Computed values

With LDA, we obtain for the (100) surface of YPt3As [I4mm] (4.0 Å film) a work function of 4.04 eV.
Calculations on the point defect Nb_Pt in L12 PtFe3 (on 1 of 8 sublattice sites) with PBEsol yield a density of states within about 0.4 eV of the Fermi level of 1.254 states/eV per atom, a spin polarisation near the Fermi level of -24.30 %, a net spin moment of the cell of 60.06 μB and a largest spin moment on one atom of 2.521 μB.
With GW (G₀W₀@PBE), we obtain for AuRbCsCl [R3m] a calculated smallest direct gap of 5.126 eV.
With SG4, we obtain for Al4Cu2Nb3 [C2/m] a density of states within about 0.4 eV of the Fermi level of 0.600 states/eV per atom.
Calculations on CuAgBa2 [R3m] with r2SCAN yield a density of states within about 0.2 eV of the Fermi level of 0.683 states/eV per atom and a mean Fermi velocity of 3.678 10⁵ m/s.
Calculations on the (110) surface plane of CuNi2Co [P4/mmm] (5.2-Å-thick slab) with HSE06 (remark: doubtful: the cells may be in different spin or electronic states, so their differences needn't come from the stated change) yield a density of states within about 0.2 eV of the Fermi level of 0.202 states/eV per atom, a spin polarisation near the Fermi level of 32.07 % and a largest spin moment on one atom of 2.248 μB.
Calculations on CdZn3Cs4As4 [I-42m] with PBEsol yield a bulk modulus of 20 GPa.
With HSE06, we obtain for the (001) surface plane of InP [P42/mnm] (18.7-Å-thick slab) a calculated band gap of 1.48 eV. Experimentally, bulk InP (phase not stated) has a band gap of 1.35 eV (direct, approximate).
Calculations on MgB4 [Pnma] with HSEsol yield a calculated widest gap near the Fermi level of 0.696 eV and a calculated gap between filled and empty levels of 0.696 eV.
With vdW-DF, we obtain for La substituting for Lu in LuMoO4 [C2/c] (1 in 4) a density of states within about 0.4 eV of the Fermi level of 0.280 states/eV per atom, a spin polarisation near the Fermi level of 81.92 %, a net spin moment of the cell of 3.976 μB and a largest spin moment on one atom of 0.759 μB.
Calculations on the point defect V_P (q = 0) (site 2 of 3) in Ga6NP5 [C222] (pure-element reservoirs, 24-atom supercell) with SCAN+rVV10 (remark: doubtful: it includes the strain energy of another functional's geometry) yield a formation energy of 3.21 eV.
With LDA, we obtain for the (11-20) surface plane of Ga2Cu2ScMg [P-3m1] (10.6-Å-thick slab) a calculated band gap of 0.00 eV.
With PET-OMat-S+D3(BJ) (machine-learned potential), we obtain for Be2CaN2 [I4/mcm] a volume of 10.1 Å³ per atom. In the lab, Be2CaN2 (I4/mcm) shows a volume of 10.64 Å³/atom (diffraction).
With r2SCAN, we obtain for the point defect Nb_Hf in SnZrHf [P31m] (on 1 of 9 sublattice sites) a lattice constant a of 7.702 Å, a lattice constant c of 3.928 Å, a mean distance from the doped site to its 4 nearest neighbours of 2.817 Å and a change in volume per atom of -0.635 %.
Calculations on the (100) surface of Ca2HfO4 [Pbam] (8.5 Å film) with r2SCAN+SOC yield a surface energy of 1.61 J/m².
Calculations on the point defect N_i (q = 0) in Al3PtTa2 [R-3m] (24-atom host supercell) with HSE06 yield a density of states within about 0.4 eV of the Fermi level of 0.271 states/eV per atom.